r²SCAN gives BeCaGe in P6̄m2 a Δω = ω(compressed) − ω_0 of the highest Raman-active mode at 1% linear compression of 19.0 cm-1.
r²SCAN gives Al₂SiO₅ in I4₁/amd an incompressibility of 224 GPa. In experiments on Al2SiO5 (sillimanite, Pnma), the bulk modulus is 171 GPa (300 K).
DD-RSH-CAM with spin-orbit coupling gives B1 SrTe a calculated electronic band gap of 2.68 eV. When SrTe (Fm-3m) is measured, the smallest direct gap is 3.6 eV (optical spectroscopy).
r²SCAN predicts that NiNb₄Zr₄ in Cmcm (spin-orbit: if heavy) has a logarithmic average phonon frequency ω_log in r2SCAN, including any spin-orbit correction of 13.0 meV, a clean-limit λ_L (r2SCAN, SOC-corrected where applicable) of 78 nm, a superconducting coherence length in the clean limit of 19 nm, a relative spread of the superconducting gap over the Fermi surface (r2SCAN, with any SOC correction) of 29 % and an electron–phonon coupling constant times mean square phonon energy (r2SCAN, including any spin–orbit correction) of 241 meV².